Ba2Pd2Pb (space group Fdd2, #43) was studied in DFT (r2SCAN), where its volume equals 29.1 Å³/atom.

Within r2SCAN+D4, P6S19 (space group P1, #1) is found to have a volume of 26.7 Å³/atom.

CsBiKrF6 (space group F-43m, #216) was studied in DFT (r2SCAN), where its volume equals 27.8 Å³/atom.

La2PuCu2 (space group P4/mbm) was studied in DFT-PBE, where its volume equals 25.6 Å³/atom.

SrOs2B2 (space group Fddd) was studied in DFT (r2SCAN), where its volume equals 15.4 Å³/atom.

Within DFT (r2SCAN), CsLu2F7 (space group Cmmm, #65) is found to have a volume of 16.9 Å³/atom.

Ti2NiSi6 (space group Cmmm, #65) was studied in DFT (r2SCAN), where its volume equals 13.8 Å³/atom.

MgMnFeOsO6 (space group R3) was studied in DFT (r2SCAN), where its volume equals 10.5 Å³/atom.

Within DFT (r2SCAN), ThCo4Ni4BeSi4 (space group I4/mcm, #140) is found to have a volume of 11.9 Å³/atom.

Ti2CoGa (space group Fm-3m, #225) was studied in DFT (r2SCAN), where its volume equals 14.5 Å³/atom.

Within DFT (r2SCAN), Mn4GeSb3 (space group P63/mmc) is found to have a volume of 20.5 Å³/atom.

Within r2SCANh, La2PH3 (space group P-3m1) is found to have a volume of 16.3 Å³/atom.

CaAuBi (space group P6_3mc, #186) was studied in r2SCAN+rVV10, where its volume equals 25.7 Å³/atom. As measured, CaAuBi (F-43m) has a volume of 26.80 Å³/atom (diffraction).

Within r2SCAN+rVV10, CsLuCdTe3 (space group Cmcm) is found to have a volume of 36.1 Å³/atom. In the lab, it shows a volume of 36.40 Å³/atom (293 K, diffraction).

Within DFT (r2SCAN), Mo2MnB2 (space group P4/mbm, #127) is found to have a volume of 10.7 Å³/atom.

FeV2Se4 (space group P2/m, #10) was studied in DFT (r2SCAN), where its volume equals 19.6 Å³/atom.

Within r2SCAN+U, LuFeO3 (space group R3c, #161) is found to have a volume of 11.6 Å³/atom. Measurements on LuFeO3 (Pnma) find a volume of 10.94 Å³/atom (diffraction).

K2LiScSb2 (space group Ibam, #72) was studied in DFT-PBE, where its volume equals 32.9 Å³/atom.

KSr2CoO4 (space group C2/c, #15) was studied in r2SCAN+U, where its volume equals 16.3 Å³/atom.

Within DFT (r2SCAN), anhydrous carnotite (KUVO6) is found to have a volume of 15.9 Å³/atom. As measured, KUVO6 (P21/c) has a volume of 15.65 Å³/atom (diffraction).

Within r2SCAN+D3, PBr6Cl11 (space group R3) is found to have a volume of 29.1 Å³/atom.

Within DFT (r2SCAN), ordered Cs0.5Rb0.5TaO3 (space group C2/m, #12) is found to have a volume of 17.2 Å³/atom.

Within r2SCAN+rVV10, KAg3Se2 (space group C2/m, #12) is found to have a volume of 23.4 Å³/atom. In the lab, it shows a volume of 23.98 Å³/atom (diffraction).

CuMn2O6 (space group P-31m) was studied in DFT (r2SCAN), where its volume equals 9.3 Å³/atom.